Computed values

Task: estimate the DFT (PBEsol) result for cubic pyrochlore Ca2Ta2O7 (biaxially strained by +1.5% in the (111) plane).
Answer: lattice constant a 10.50 Å, density 6.358 g/cm³, mean distance to the nearest neighbour 2.057 Å, shortest distance from O to its first shell of neighbours 1.968 Å, longest distance from O to its first shell of neighbours 2.280 Å and strain normal to the (111) plane -0.787 %
Experiment gives unstrained Ca2Ta2O7 (pyrochlore, Fd-3m) a = 10.42 Å.

Task: estimate the MACE-MPA-0+D3(BJ) (machine-learned potential) result for LuBiAl2O6 [P4/mmm] (at 10 GPa).
Answer: volume 9.8 Å³/atom

Q: What does DFT (PBE) give for Ga4PN3 [P-43m]?
A: The volume is 13.8 Å³/atom.

Q: What does DFT (PBEsol) give for Al2BN3 [P3m1]?
A: The density is 3.288 g/cm³, the mean distance to the nearest neighbour is 1.719 Å, the lattice constant a is 2.947 Å, the lattice constant c is 14.34 Å and the mean distance from the B site to its 4 nearest neighbours is 1.713 Å.

Task: estimate the GFN1-xTB (tight binding) result for ordered Ge0.25Si0.75C [P3m1] (biaxially strained by +1.5% in the (0001) plane).
Answer: volume 11.8 Å³/atom

Q: What does rev-vdW-DF2 give for CuTe [P6_3/mmc]?
A: The volume is 20.6 Å³/atom.
In experiments on CuTe (Pmmn), the volume is 21.37 Å³/atom (diffraction).

Q: What does r2SCAN meta-GGA give for RbN2 [I4/mmm] (biaxially strained by -0.75% in the (100) plane)?
A: The volume is 21.3 Å³/atom.

Q: What does DFT (PBE) give for TiSiC2 [Cm] (remark: doubtful)?
A: The mean electron mass is 5.11 m_e.

Q: What does WC give for Al6P5As [C222]?
A: The hole mass (harmonic mean over directions) is 0.311 m_e.

Task: estimate the r2SCAN+rVV10 result for SnMgO2 [P4mm].
Answer: density 4.189 g/cm³, mean distance to the nearest neighbour 2.036 Å, lattice constant a 3.812 Å, lattice constant c 4.775 Å and mean distance from the Mg site to its 4 nearest neighbours 1.987 Å

Q: What does HSE06 hybrid DFT give for KLiSe [P4/nmm] (-0.8% [100] uniaxial strain)?
A: The calculated band gap is 3.63 eV.

Task: estimate the DFT (PBE) result for hexagonal CsMgCl3 (biaxially strained by +0.5% in the (0001) plane).
Answer: calculated smallest direct gap 5.084 eV
Measurements on unstrained CsMgCl3 (P63/mmc) find a band gap of 8.5 eV.

Task: estimate the DFT-LDA result for a sheet of In3Ga5Se8 (+1% biaxial strain in its plane).
Answer: electron affinity 4.36 eV

Q: What does DFT (PBEsol) give for SnSiO3 [Pm-3m]?
A: The hole mass (harmonic mean over directions) is 0.362 m_e, the shear modulus (Hill average) is 130.1 GPa, the Young's modulus (Hill average) is 326.5 GPa, the elastic constant C11 is 313.8 GPa and the elastic constant C12 is 175.5 GPa.

Q: What does DFT (PBE) give for Mn3Co3Ga2 [R-3m] (-1.2% biaxial strain in the (0001) plane) (remark: doubtful)?
A: The net moment is 0.32 μB/atom.

Q: What does WC give for Hf3PtS8 [P2/m]?
A: The hole mass (harmonic mean over directions) is 0.581 m_e.

Task: estimate the DFT (PBE) result for Sc2AlN3 [I4/mmm].
Answer: lattice constant a 3.125 Å, lattice constant c 13.07 Å, density 4.135 g/cm³, mean distance to the nearest neighbour 2.103 Å, shortest distance from Al to its first shell of neighbours 2.083 Å and longest distance from Al to its first shell of neighbours 2.210 Å

Task: estimate the DFT (PBEsol) result for KNaTa2S6 [P4/mmm].
Answer: lattice constant a 4.796 Å, lattice constant c 9.588 Å, density 4.642 g/cm³, mean distance to the nearest neighbour 2.593 Å, shortest distance from Ta to its first shell of neighbours 2.389 Å and longest distance from Ta to its first shell of neighbours 2.405 Å

Task: estimate the PW91 result for a free-standing 2D crystal of In2GaSe2S (uniaxial ε = +1.5% along the shortest lattice translation).
Answer: ionization energy 6.05 eV

Q: What does PET-MAD-S 1.6 (machine-learned potential) give for AlSbP2Cl2 [P2/m]?
A: The volume is 22.4 Å³/atom.

Task: estimate the DFT (PBEsol) result for Cd2Zn2Se2TeS [P31m].
Answer: density 5.471 g/cm³, mean distance to the nearest neighbour 2.481 Å, lattice constant a 7.180 Å and lattice constant c 13.73 Å

Q: What does r2SCAN meta-GGA give for SnGe2S2O4 [P1]?
A: The calculated smallest direct gap is 2.286 eV.

Q: What does DFT (PBE) give for Mn4GeS8 [F-43m]?
A: The energy of formation is -0.52 eV/atom.

Task: estimate the PET-OMat-S (machine-learned potential) result for a free-standing 2D crystal of Sb2Te3 (uniaxial ε = -1.6% along the shortest lattice translation) (remark: without LO-TO splitting).
Answer: top optical phonon 172 cm-1

Q: What does DFT (PBEsol) give for NASICON-type CaTi4P6O24 (+0.75% [0001] uniaxial strain)?
A: The energy relative to the unstrained cell is 0.187 meV/atom and the uniaxial stress, positive in tension is 0.652 GPa.

Q: What does PBE0@PBE give for NaAgCl2 [P4/mmm]?
A: The calculated smallest direct gap is 5.322 eV.

Q: What does DFT (PBEsol) give for Al2Ga2P2AsSb [Cm] (biaxially strained by -1% in the (100) plane) (remark: doubtful)?
A: The mean electron mass is 0.24 m_e.

Task: estimate the DFT (PBEsol) result for TaAlCSi [R3m].
Answer: density of states within about 0.2 eV of the Fermi level 0.269 states/eV per atom and mean Fermi velocity 6.312 10⁵ m/s

Q: What does rev-vdW-DF2 give for Y2Ge2O5 [P-3m1]?
A: The hole mass (harmonic mean over directions) is 1.621 m_e.

Task: estimate the PBE0@PBE result for ordered Cs0.75Rb0.25F [Cmmm] (under uniaxial strain of +1.5% in the [100] direction, other dimensions fixed).
Answer: calculated smallest direct gap 7.937 eV

Task: estimate the DFT-LDA result for YTaO4 [P-4m2].
Answer: volume 11.0 Å³/atom
In experiments on YTaO4 (P2/c), the volume is 12.22 Å³/atom (diffraction).

Q: What does DFT (PBEsol) give for InGa2N2Sb [Imm2]?
A: The volume is 16.9 Å³/atom.